cadmium chlorapatite (Cd5(PO4)3Cl): theory against experiment

Volume. Calculations give 12.74 Å³/atom with r2SCAN meta-GGA. Experiment gives 12.42 Å³/atom (diffraction).